First-principles data

Task: estimate the HSE06@PBE result for SnSi2O6 [C222, no. 21] (+2.4% biaxial strain parallel to (001), zero out-of-plane strain).
Answer: calculated direct gap Eg,dir 5.036 eV

Q: What does DFT-r2SCAN give for C18H10F6 [P-1, no. 2] (pressure: 4 GPa)?
A: The calculated direct gap Eg,dir is 1.200 eV.

Q: What does DFT-r2SCAN give for LiTaOsSn [F-43m, no. 216]?
A: The calculated direct gap Eg,dir is 1.796 eV.

Q: What does DFT-HSE06 give for Ba4AsI5 [Immm]?
A: The calculated direct gap Eg,dir is 2.252 eV.

As measured, Ba2In2O5 (Ima2) has an optical gap of 2.94 eV (at an unstated temperature, by diffuse reflectance spectroscopy, on a polycrystal).
Task: estimate the HLE17 result for brownmillerite barium indium oxide (biaxially strained by +1% in the (001) plane).
Answer: calculated direct gap Eg,dir 1.770 eV

Q: What does HSE12 give for AsOF [P21, no. 4]?
A: The calculated direct gap Eg,dir is 6.048 eV.

Q: What does DFT-HSE06 give for SiGe [P-3m1, no. 164]?
A: The calculated direct gap Eg,dir is 1.466 eV.

Q: What does PBEsol0 give for Ca2MoO5 [C2, no. 5] (biaxially strained by -2.25% in the (001) plane)?
A: The calculated direct gap Eg,dir is 5.345 eV.

Q: What does HSE12s give for HgAl2Po4 [I-4, no. 82] (biaxially strained by +1% in the (001) plane)?
A: The calculated direct gap Eg,dir is 0.868 eV.

Task: estimate the RS-DDH result for C16H8F6O6S2 [P-1, no. 2] (pressure: 1.5 GPa).
Answer: calculated direct gap Eg,dir 4.060 eV

Q: What does HSEsol give for In3Ga5P7Sb [Pm, no. 6]?
A: The calculated direct gap Eg,dir is 0.234 eV.

When LuVO4 (I41/amd) is measured, the optical gap is 3.76 eV (at an unstated temperature, by optical absorption, on a single crystal).
Task: estimate the DFT-PBEsol result for zircon-type lutetium vanadate (biaxially strained by +1.5% in the (001) plane).
Answer: calculated direct gap Eg,dir 2.897 eV

Task: estimate the DFT-HSE06 result for Y3TaO7 [Cmcm, no. 63] (biaxially strained by -2% in the (010) plane).
Answer: calculated direct gap Eg,dir 5.029 eV

As measured, unstrained MgTiO3 (R-3) has a band gap of 3.7 eV (298 K).
Q: What does DFT-HSE06 give for LiNbO3-type MgTiO3 [R3c] (+1% biaxial strain in the (0001) plane)?
A: The calculated direct gap Eg,dir is 5.352 eV, the mh* (harmonic average over directions) is 2.062 mₑ, the ΔE vs. the undeformed cell is 2.531 meV/atom and the avg. in-plane stress (+ = tension) is 3.958 GPa.

Task: estimate the HISS result for C6H4ClNO2 [P-1, no. 2] (pressure: 4.5 GPa).
Answer: calculated direct gap Eg,dir 4.726 eV and mh* (harmonic average over directions) 4.466 mₑ

Task: estimate the SCAN result for YSc2AlN4 [C2/m, no. 12] (+2% biaxial strain parallel to (010), zero out-of-plane strain).
Answer: calculated direct gap Eg,dir 1.686 eV

Task: estimate the revPBE0 result for C3H3N7O3 [P-1, no. 2].
Answer: calculated direct gap Eg,dir 5.137 eV

Task: estimate the DFT-HSE06 result for Mg6Te5Se [C2/m, no. 12].
Answer: calculated direct gap Eg,dir 1.144 eV

Q: What does HISS give for Fr2AsOF5 [I4mm, no. 107] (uniaxial strain ε = -1.6% along [110])?
A: The calculated direct gap Eg,dir is 6.207 eV and the mh* (harmonic average over directions) is 2.577 mₑ.

Q: What does DFT-HSE06 give for HfPbO4 [Cmmm] (on the lattice of HfSnO4)?
A: The calculated direct gap Eg,dir is 3.281 eV.

Task: estimate the DFT-HSE06 result for Ga2Al2B3Sb7 [R3m, no. 160].
Answer: calculated direct gap Eg,dir 0.223 eV

Task: estimate the SOGGA result for InB6As7 [R3, no. 146].
Answer: calculated direct gap Eg,dir 1.973 eV

Q: What does WC give for Mg2TeO5 [Cmcm, no. 63]?
A: The calculated direct gap Eg,dir is 2.344 eV.

Task: estimate the DSH result for PbTiTeO6 [P-6c2, no. 188].
Answer: calculated direct gap Eg,dir 3.805 eV